{"formula": "Mo3TlN", "sg": "Pm-3m", "xc": "DFT (PBE)", "Poisson's ratio ν_H in the Hill approximation": 0.279, "longitudinal sound velocity v_l (polycrystalline) [km s⁻¹]": 5.837, "transverse wave speed c_T in a polycrystalline solid [km s⁻¹]": 3.231, "Debye temperature derived from elastic moduli [K]": 436.4}
{"formula": "cubic perovskite yttrium orthoaluminate", "xc": "DFT (PBEsol)", "Poisson's ratio ν_H in the Hill approximation": 0.222, "longitudinal sound velocity v_l (polycrystalline) [km s⁻¹]": 8.679, "transverse wave speed c_T in a polycrystalline solid [km s⁻¹]": 5.191, "Debye temperature derived from elastic moduli [K]": 795.1, "directional harmonic mean hole mass ⟨1/m_h*⟩⁻¹ [m0]": 0.725, "measured": "YAlO3 (Pnma): longitudinal speed of sound 8.127 km/s (isotropic value from measured K); YAlO3 (perovskite structure, Pnma): transverse speed of sound 4.57 km/s (polycrystal)"}
{"formula": "zinc-blende boron nitride", "xc": "DFT (LDA)", "Poisson's ratio ν_H in the Hill approximation": 0.117, "estimated Vickers hardness (empirical correlation) [GPa]": 61.19, "longitudinal sound velocity v_l (polycrystalline) [km s⁻¹]": 16.15, "transverse wave speed c_T in a polycrystalline solid [km s⁻¹]": 10.63, "Debye temperature derived from elastic moduli [K]": 1935, "measured": "Poisson's ratio 0.15 (cubic), Vickers hardness 5000 kgf/mm² (cubic), longitudinal speed of sound 16420 m/s (zincblende, orientational average, from measured elastic moduli), transverse speed of sound 10780 m/s (zinc blende, average calculated from measured elastic moduli), Debye temperature 1700 K (zincblende, derived from infrared spectrum, infrared spectroscopy)"}
{"formula": "WO3 (tungsten trioxide)", "sg": "Pm-3m", "xc": "DFT (PBEsol)", "Poisson's ratio ν_H in the Hill approximation": 0.276, "longitudinal sound velocity v_l (polycrystalline) [km s⁻¹]": 7.806, "transverse wave speed c_T in a polycrystalline solid [km s⁻¹]": 4.342, "Debye temperature derived from elastic moduli [K]": 600.1, "measured": "WO3 (phase not stated): Debye temperature 380 K (1 to 55 K, calorimetric, heat capacity)"}
{"formula": "perovskite barium stannate", "xc": "DFT (PBEsol)", "remark": "doubtful: two programs disagree under PBEsol", "Poisson's ratio ν_H in the Hill approximation": 0.237, "longitudinal sound velocity v_l (polycrystalline) [km s⁻¹]": 6.229, "measured": "Poisson's ratio 0.22 (ceramic, 298 K, 95% dense, derived from measured E and G), longitudinal speed of sound 6.373 km/s (polycrystal, 95% dense, ultrasonic pulse-echo)"}
{"formula": "Ti4C3N", "sg": "Pm-3m", "xc": "DFT (r2SCAN)", "Poisson's ratio ν_H in the Hill approximation": 0.198, "longitudinal sound velocity v_l (polycrystalline) [km s⁻¹]": 10.47, "transverse wave speed c_T in a polycrystalline solid [km s⁻¹]": 6.422, "Debye temperature derived from elastic moduli [K]": 980.2}
{"formula": "cubic perovskite strontium titanate", "case": "started as Pmmm", "xc": "rigid-ion Morse (force field)", "Poisson's ratio ν_H in the Hill approximation": 0.261, "longitudinal sound velocity v_l (polycrystalline) [km s⁻¹]": 7.676, "transverse wave speed c_T in a polycrystalline solid [km s⁻¹]": 4.368, "Debye temperature derived from elastic moduli [K]": 630.2, "measured": "Poisson's ratio 0.237, longitudinal speed of sound 8.029 km/s (perovskite, 298 K, Hill average of single-crystal elastic constants, ultrasonic pulse), transverse speed of sound 4.77 km/s (perovskite, isotropic aggregate value), Debye temperature 515 K (from heat capacity below 9 K, on a single crystal)"}
{"formula": "delta-niobium nitride", "case": "on the lattice of ZrN", "xc": "DFT (PBEsol)", "Poisson's ratio ν_H in the Hill approximation": 0.280, "longitudinal sound velocity v_l (polycrystalline) [km s⁻¹]": 6.542, "transverse wave speed c_T in a polycrystalline solid [km s⁻¹]": 3.614, "Debye temperature derived from elastic moduli [K]": 526.5, "measured": "unstrained NbN (Fm-3m): Poisson's ratio 0.26 (sound velocity), Debye temperature 363 K (calorimetric, heat capacity); unstrained NbN (hexagonal epsilon-NbN, P63/mmc): longitudinal speed of sound 8.77 km/s (ceramic, 300 K, ultrasonic interferometry), transverse speed of sound 4.91 km/s (ceramic, 300 K, ultrasonic interferometry)"}
{"formula": "Ag (silver)", "xc": "DFT (r2SCAN)", "Poisson's ratio ν_H in the Hill approximation": 0.368, "longitudinal sound velocity v_l (polycrystalline) [km s⁻¹]": 3.725, "transverse wave speed c_T in a polycrystalline solid [km s⁻¹]": 1.702, "Debye temperature derived from elastic moduli [K]": 220.9, "measured": "Poisson's ratio 0.38 (bulk), longitudinal speed of sound 3.6 km/s (isotropic), transverse speed of sound 1660 m/s, Debye temperature 215 K (representative value)"}
{"formula": "B1 indium nitride", "xc": "DFT (r2SCAN)", "Poisson's ratio ν_H in the Hill approximation": 0.253, "longitudinal sound velocity v_l (polycrystalline) [km s⁻¹]": 6.266, "transverse wave speed c_T in a polycrystalline solid [km s⁻¹]": 3.601, "Debye temperature derived from elastic moduli [K]": 511.6, "measured": "InN (P63mc): Debye temperature 660 K (calorimetric, fit over narrow temperature range, heat capacity Debye fit)"}
{"formula": "GaP (gallium phosphide)", "xc": "r2SCAN+D3(BJ)", "Poisson's ratio ν_H in the Hill approximation": 0.232, "estimated Vickers hardness (empirical correlation) [GPa]": 8.942, "longitudinal sound velocity v_l (polycrystalline) [km s⁻¹]": 6.372, "transverse wave speed c_T in a polycrystalline solid [km s⁻¹]": 3.763, "Debye temperature derived from elastic moduli [K]": 457.4, "measured": "Poisson's ratio 0.307 (zincblende), Knoop hardness 8.34 GPa, longitudinal speed of sound 6.32 km/s (298 K), transverse speed of sound 3.75 km/s, Debye temperature 460 K (cubic)"}
{"formula": "CaTiO3 (calcium titanate)", "sg": "Pm-3m", "case": "on the lattice of SrTiO3", "xc": "optB88-vdW", "Poisson's ratio ν_H in the Hill approximation": 0.239, "longitudinal sound velocity v_l (polycrystalline) [km s⁻¹]": 8.650, "transverse wave speed c_T in a polycrystalline solid [km s⁻¹]": 5.067, "Debye temperature derived from elastic moduli [K]": 727.8, "measured": "CaTiO3 (perovskite, Pnma): transverse speed of sound 5.07 km/s (isotropic aggregate); unstrained CaTiO3 (Pnma): Debye temperature 750 K; unstrained CaTiO3 (orthorhombic, Pnma): longitudinal speed of sound 8.84 km/s (polycrystal); unstrained CaTiO3 (perovskite, Pnma): Poisson's ratio 0.25"}
{"formula": "Sn2PbSi5", "sg": "P-42m", "xc": "DFT (r2SCAN)", "Poisson's ratio ν_H in the Hill approximation": 0.230, "longitudinal sound velocity v_l (polycrystalline) [km s⁻¹]": 5.140, "transverse wave speed c_T in a polycrystalline solid [km s⁻¹]": 3.045, "Debye temperature derived from elastic moduli [K]": 340.1}
{"formula": "cubic perovskite lead metastannate", "sg": "Pm-3m", "case": "at 5 GPa", "xc": "DFT (PBE)", "Poisson's ratio ν_H in the Hill approximation": 0.262, "longitudinal sound velocity v_l (polycrystalline) [km s⁻¹]": 5.517, "transverse wave speed c_T in a polycrystalline solid [km s⁻¹]": 3.135, "Debye temperature derived from elastic moduli [K]": 432.5}
{"formula": "B1 lead sulfide", "case": "started as rocksalt", "xc": "DFT (PBE)", "Poisson's ratio ν_H in the Hill approximation": 0.262, "longitudinal sound velocity v_l (polycrystalline) [km s⁻¹]": 3.619, "transverse wave speed c_T in a polycrystalline solid [km s⁻¹]": 2.055, "Debye temperature derived from elastic moduli [K]": 227.0, "measured": "Poisson's ratio 0.27 (polycrystal, PECS sintered), longitudinal speed of sound 3460 m/s (NaCl type), transverse speed of sound 2.049 km/s (295 K, Voigt-Reuss-Hill average of measured elastic constants), Debye temperature 225 K (cubic NaCl, calorimetric, three-dimensional Debye fit, 50 K to room temperature)"}
{"formula": "perovskite KMgF3", "sg": "Pm-3m", "xc": "DFT (LDA)", "Poisson's ratio ν_H in the Hill approximation": 0.247, "longitudinal sound velocity v_l (polycrystalline) [km s⁻¹]": 7.034, "transverse wave speed c_T in a polycrystalline solid [km s⁻¹]": 4.077, "Debye temperature derived from elastic moduli [K]": 588.6, "measured": "Poisson's ratio 0.234 (cubic perovskite, 298 K, Hill average of single-crystal elastic constants, ultrasonic pulse), longitudinal speed of sound 6.669 km/s (perovskite, single crystal, 293 K, Hill average of single-crystal constants, ultrasonic pulse), transverse speed of sound 3.87 km/s (perovskite structure, polycrystal), Debye temperature 556.5 K (perovskite, single crystal, 293 K, from elastic constants, from Hill average velocities, ultrasonic pulse)"}